Calculated properties

MACE-MPA-0 (machine-learned potential) run on cubic BaZrO3 (Pm-3m), started as P4mm finished: Poisson's ratio (Voigt–Reuss–Hill average) = 0.260, speed of sound (longitudinal, polycrystalline) = 6.654 km/s, vt (polycrystal) = 3.789 km/s, Debye characteristic temperature from elastic data = 503.7 K [experiment: Poisson's ratio = 0.31, Debye temperature = 544 K (from elastic constants, ultrasonic pulse echo)]
r2SCAN run on α-Sn (Fd-3m) finished: Poisson's ratio (Voigt–Reuss–Hill average) = 0.260, estimated Vickers hardness (empirical correlation) = 3.805 GPa, speed of sound (longitudinal, polycrystalline) = 3.735 km/s, vt (polycrystal) = 2.126 km/s, Debye characteristic temperature from elastic data = 214.4 K [experiment: Debye temperature = 210 K (gray, calorimetric, low-temperature limit); Sn (I41/amd): Poisson's ratio = 0.33 (293 K, annealed), Vickers hardness = 5 kgf/mm², or 0.049 GPa, transverse speed of sound = 1609 m/s; Sn (phase not stated): longitudinal speed of sound = 3.32 km/s (bulk (plate) velocity)]
PBEsol run on ordered Sn0.5Si0.5O2 (F-43m, #216) finished: Poisson's ratio (Voigt–Reuss–Hill average) = 0.407, speed of sound (longitudinal, polycrystalline) = 7.374 km/s, vt (polycrystal) = 2.924 km/s, Debye characteristic temperature from elastic data = 349.9 K
PBEsol run on gallium monoarsenide finished: Poisson's ratio (Voigt–Reuss–Hill average) = 0.242, estimated Vickers hardness (empirical correlation) = 6.521 GPa, speed of sound (longitudinal, polycrystalline) = 4.890 km/s, vt (polycrystal) = 2.855 km/s, Debye characteristic temperature from elastic data = 333.1 K [experiment: Poisson's ratio = 0.24, Knoop hardness = 750 kgf/mm², or 7.35 GPa (300 K), longitudinal speed of sound = 5.24 km/s, transverse speed of sound = 3.35 km/s (single crystal, 300 K, piezoelectrically active shear mode), Debye temperature = 345 K (calorimetric, low-temperature T^3 limit of the heat capacity)]
PBE run on ZrNbCl6 (Fm-3m) finished: Poisson's ratio (Voigt–Reuss–Hill average) = 0.302, speed of sound (longitudinal, polycrystalline) = 5.727 km/s, vt (polycrystal) = 3.050 km/s, Debye characteristic temperature from elastic data = 327.2 K
LDA run on ruthenium monoaluminide (P2_13, #198) finished: Poisson's ratio (Voigt–Reuss–Hill average) = 0.321, speed of sound (longitudinal, polycrystalline) = 6.484 km/s, vt (polycrystal) = 3.330 km/s, Debye characteristic temperature from elastic data = 466.6 K [experiment: RuAl (Pm-3m): Poisson's ratio = 0.28 (polycrystal, experimental column of Table 8)]
PBE run on indium monophosphide finished: Poisson's ratio (Voigt–Reuss–Hill average) = 0.276, estimated Vickers hardness (empirical correlation) = 4.717 GPa, speed of sound (longitudinal, polycrystalline) = 4.702 km/s, vt (polycrystal) = 2.614 km/s, Debye characteristic temperature from elastic data = 290.8 K [experiment: Poisson's ratio = 0.36, microindentation hardness = 4.1 GPa, longitudinal speed of sound = 4.99 km/s, transverse speed of sound = 3.103 km/s (zincblende, 300 K, one of two shear modes), Debye temperature = 321 K (zincblende, 0 K)]
PBEsol run on FeSi-type ruthenium monosilicide (P2_13, #198) finished: Poisson's ratio (Voigt–Reuss–Hill average) = 0.294, speed of sound (longitudinal, polycrystalline) = 6.747 km/s, vt (polycrystal) = 3.645 km/s, Debye characteristic temperature from elastic data = 516.4 K